According to HSE06, HfTiO₄ (P-1) has a calculated minimum direct band gap of 5.10 eV, a crystal density of 7.43 g cm⁻³ and an energy above the lowest-energy combination of other phases of 26 meV/atom. Measurements on HfTiO4 (Pbcn) find a density of 7.21 g/cm³.

According to r2SCAN+rVV10, TbMgAlTe4 (Pnma) has a mean atomic volume of 32 A^3/atom.

At the r2SCAN level, Ba₅Mo₄O₁₅ (P-3m1) shows a bulk modulus of 128 GPa.

According to r2SCAN+DMFT at 600 K with a fixed double counting, paramagnetic, CrTi2O6 (Cmmm) (double counting: fixed, kelvin: 600) has a band gap of the paramagnetic state from DMFT of 0.0 eV, a maximum single-axis long-lived local moment of the paramagnetic phase from DMFT of 2.03 Bohr magnetons and a max. local √⟨m_z²⟩ (DMFT) of 2.43 Bohr magnetons.

According to r2SCAN, LiAgSc₂O₄ (P-3m1) has a net spin moment of 0.0 μB/atom.

At the LDA level, YPbGe2 (Cmcm) shows a formation energy from the elements of -0.4 eV per atom.

According to r2SCAN, HoTi₃₁C₃₁H (Cm) (remark: 4f levels left out) has a calculated bandgap energy of 0.0 eV.

At the r2SCAN level, CaMgSi (P-62m) shows a crystal density of 2.26 g cm⁻³ and an atomisation energy per atom of 3.31 eV per atom.

At the r2SCAN+rVV10 level, Zn₃As₂ (P-3m1) shows a calculated bandgap energy of 0.0 eV. As measured, Zn3As2 (phase not stated) has a band gap of 0.9 eV.

At the r2SCAN level, Ta2BC (Cmcm) shows a bulk modulus of 301 GPa.

According to HSE06, Sr₃Y₂Ge₃O₁₂ garnet has a net spin moment of 0.0 μB/atom.

According to HSE06, Ba₁₆HgPt₇O₂₄ (P2/m) (NSP calculation) has a mean atomic volume of 18 A^3/atom.

According to r2SCAN, WFe₂Be (Fm-3m) has a mean atomic volume of 12 A^3/atom.

According to vdW-DF3-opt2, BiSe₂ (C2/m) has a formation energy from the elements of -0.3 eV per atom.

At the HSE06 level, NaGdZn₆Ni₁₂O₃₂ (Cm) shows a formation energy from the elements of -1.1 eV per atom.

According to r2SCAN+rVV10, the (2 2 1) Li₃CuO₃ surface (P4₂/mnm) (remark: perhaps lowered by a distortion) has a surface formation energy of 0.1 J m⁻².

At the r2SCAN+rVV10 level, Ba2Sr2ZrW3O6N6 (Cc) shows a formation energy from the elements of -2.1 eV per atom.

At the r2SCAN level, CsBaBiTeO₆ (F-43m) shows a calculated minimum direct band gap of 2.65 eV.

According to B3LYP, Sn₁₂Ge₁₁OsO₄₈ (Cmmm) (remark: the magnetic order is undecided) has a maximum local magnetic moment of 1.00 Bohr magnetons and a net magnetization of 0.03 T.

According to r2SCAN+rVV10, ZrSe2 (Fd-3m) has a formation energy from the elements of -1.6 eV per atom.

At the HSE06 level, Rb₅Ti₄O₆F₉ (C2/c) shows a formation energy from the elements of -3.1 eV per atom.

According to r2SCAN, TlAsF₆ (R-3) has an ε_STH − ε_VBM of 3.08 eV, a hole self-trapping energy of 1.27 eV and a hole polaron hopping barrier of 0.42 eV.

At the r2SCAN level, Y₁₅AuTi₁₅MoO₅₆ (R-3m) shows a net spin moment of 0.0 μB/atom.

According to derived from HSE06, and from the study of doping limits (r2SCAN, against HSE06's band edges), AgZn6AlTe2S6 (Cm) has a separation of the n-type and p-type Fermi-level pinning energies of 0.65 eV.

According to r2SCAN, the (1 3 1) HfTa₂N₄ surface (Cmcm) has a surface formation energy of 1.8 J m⁻².

According to r2SCAN, KBa₄GeSe₄ (P-42m) has a net spin moment of 0.0 μB/atom.

At the r2SCAN+U+rVV10 level, the (2 1 1) PbCu₂O₄ surface (I4₁/a) (remark: may be polar) shows a surface formation energy of 1.4 J m⁻².

According to r2SCAN+rVV10, Nb₄KrF₂₂ (P1) has a formation energy from the elements of -3.0 eV per atom.

At the r2SCAN level, a neutral N vacancy in CaGd3Tb4N8 (R-3m) (N-rich) shows a formation enthalpy of -0.2 eV.

At the r2SCAN+rVV10 level, alpha-Bi₂O₃ (P2₁/c) shows a mean atomic volume of 17 A^3/atom. In the lab, Bi2O3 (P21/c) shows a volume of 16.51 Å³/atom (diffraction).

At the r2SCAN level, CsAlSnO4 (P21) shows a crystal density of 4.35 g cm⁻³, an energy above the lowest-energy combination of other phases of 84 meV/atom and an atomisation energy per atom of 5.00 eV per atom.

At the r2SCAN level, Hg₃Zn₂Be₅Te₁₀ (I-42d) shows a net spin moment of 0.0 μB/atom.